We ran hybrid DFT (HSE06) on As on the Sb site (AsSb) in Ga$_{4}$SnSb$_{2}$Se in I-42m (1 in 10) (remark: doubtful) and found that its calculated largest E$_{g}$ near the Fermi energy is 0.592 eV and its calculated energy separation between the highest filled and lowest empty states is 0.592 eV.
We ran hybrid DFT (HSE06) on Ga$_{4}$Al$_{3}$N$_{7}$ in R3m and found that its calculated largest E$_{g}$ near the Fermi energy is 3.596 eV and its calculated energy separation between the highest filled and lowest empty states is 3.596 eV.
When famatinite-type InGa$_{3}$P$_{4}$ is calculated with optPBE-vdW, the calculated largest E$_{g}$ near the Fermi energy is 1.045 eV and the calculated energy separation between the highest filled and lowest empty states is 1.045 eV.
We ran hybrid DFT (HSE06) on Ru on the Bi site (RuBi) (site 2 of 2) in triclinic bismuth tantalate (1 in 4) and found that its calculated largest E$_{g}$ near the Fermi energy is 2.374 eV, its calculated energy separation between the highest filled and lowest empty states is 2.374 eV, its total magnetization of the cell is 3 Bohr magnetons and its maximum local spin moment is 1.941 Bohr magnetons. In the lab, undoped BiTaO4 (P-1) shows a band gap of 2.77 eV (powder, UV-visible diffuse reflectance).
When ScHfTaO6 in P42nm is calculated with hybrid DFT (HSE06), the calculated largest E$_{g}$ near the Fermi energy is 5.109 eV and the calculated energy separation between the highest filled and lowest empty states is 5.109 eV.
When a neutral Ge-on-Sn antisite in Si4Ge3Sn in Pmm2 (32-atom cell) is calculated with HSE06@PBE, the calculated largest E$_{g}$ near the Fermi energy is 0.977 eV and the calculated energy separation between the highest filled and lowest empty states is 0.977 eV.
We ran evGW0@r2SCAN on a neutral Te vacancy (VTe) (site 1 of 6) in Mg$_{2}$Cd$_{5}$STe$_{6}$ in Cm (28-atom cell) and found that its calculated largest E$_{g}$ near the Fermi energy is 2.096 eV and its calculated energy separation between the highest filled and lowest empty states is 2.096 eV.
When Ge on the Al site (GeAl) in rhombohedral BiAlO$_{3}$ (1 in 8) is calculated with OFR2, the calculated largest E$_{g}$ near the Fermi energy is 2.776 eV and the calculated energy separation between the highest filled and lowest empty states is 0.000 eV.
When P on the C site (PC) in Al$_{4}$CO$_{4}$ (aluminum tetraoxycarbide) in Cmc2$_{1}$ (1 in 6) is calculated with hybrid DFT (HSE06), the calculated largest E$_{g}$ near the Fermi energy is 4.774 eV and the calculated energy separation between the highest filled and lowest empty states is 0.000 eV.
We ran PBEsol+D3(BJ) on a neutral Ga vacancy (site 2 of 2) in In3Ga2AlP6 in Pm (24-atom cell) (remark: doubtful: the moment doesn't fit the electron count, so bands are partly filled on this k-mesh) and found that its calculated largest E$_{g}$ near the Fermi energy is 0.766 eV and its calculated energy separation between the highest filled and lowest empty states is 0.000 eV.
When Mn substituting for Co in CoSnF6 in R-3 (1 in 4) is calculated with DFT-PBEsol (remark: doubtful), the calculated largest E$_{g}$ near the Fermi energy is 0.973 eV.
When In on the Zn site (InZn) in Zn$_{3}$Al$_{2}$Se$_{6}$ in R3 (16.7% In) is calculated with hybrid DFT (HSE06), the calculated largest E$_{g}$ near the Fermi energy is 1.629 eV, the calculated energy separation between the highest filled and lowest empty states is 0.187 eV, the total magnetization of the cell is 1 Bohr magnetons and the maximum local spin moment is 0.238 Bohr magnetons.
We ran DSH on the neutral O interstitial ($\mathrm{O_{i}}$) in InGa$_{7}$P$_{5}$As$_{3}$ in Pm (32-atom cell) and found that its calculated largest E$_{g}$ near the Fermi energy is 1.922 eV and its calculated energy separation between the highest filled and lowest empty states is 1.922 eV.
We ran HSE06@PBE on a neutral Al-on-In antisite (site 4 of 4) in In4AlPAs4 in Cm (30-atom cell) and found that its calculated largest E$_{g}$ near the Fermi energy is 1.010 eV and its calculated energy separation between the highest filled and lowest empty states is 1.010 eV.
When Al$_{2}$Se$_{2}$Te in I4$_{1}$md is calculated with DFT-PBEsol, the calculated largest E$_{g}$ near the Fermi energy is 2.360 eV and the calculated energy separation between the highest filled and lowest empty states is 2.360 eV.
When Sb on the S site (SbS) (site 1 of 8) in HfZr$_{2}$SnS$_{8}$ in P3m1 (1 in 24) is calculated with HSE06+D3(BJ) (remark: doubtful), the calculated largest E$_{g}$ near the Fermi energy is 0.385 eV, the total magnetization of the cell is 0.000 Bohr magnetons and the maximum local spin moment is 0.000 Bohr magnetons.